First-principles data

Task: estimate the LDA result for Si13C [I-4m2].
Answer: calculated band gap 0.0 eV

Task: estimate the HSE06 result for Ti2Pt2GeSi [P-4m2].
Answer: atomic volume 17 Å³/atom

Task: estimate the PBEsol result for PbS2 (lead(IV) sulfide) [Pnnm].
Answer: atomic volume 27 Å³/atom

Task: estimate the HISS result for Sr3PbO4 [Amm2].
Answer: calculated band gap 3.0 eV

Task: estimate the PBEsol result for InAl3P2As2 [Amm2] (uniaxial [100] strain of +3.6%).
Answer: atomic volume 23 Å³/atom

Task: estimate the r2SCAN result for Ca3PdAl3Ge2 [P-62m].
Answer: ΔHf -0.7 eV per atom

Task: estimate the PBEsol result for MgMnPd4Au2N2 [I4/mmm] (remark: not the ground state).
Answer: atomic volume 14 Å³/atom

Q: What does rVV10 give for HfTi4S4Se6 [P3m1]?
A: The lowest optical-branch frequency at the BZ center (negative for an imaginary mode) is 14.70 cm-1.

Q: What does TPSSh give for Sc5InN6 [Pmmm]?
A: The calculated direct band gap is 1.132 eV.

Q: What does r2SCAN give for BaTiO3 (barium titanate) [Amm2]?
A: The atomic volume is 13 Å³/atom.
Experimentally, it has a volume of 12.85 Å³/atom (diffraction).

Q: What does PBEsol give for Ni4SnSiO8 [F-43m] (at 2 GPa)?
A: The atomic volume is 10 Å³/atom.

Task: estimate the PET-OMAD-S+D3(BJ) (machine-learned potential) result for tetragonal silicon disulfide (+1.6% biaxial strain parallel to (110), zero out-of-plane strain).
Answer: strain energy 2.826 meV atom⁻¹ and half-trace of the in-plane stress tensor (compression negative) 1.340 GPa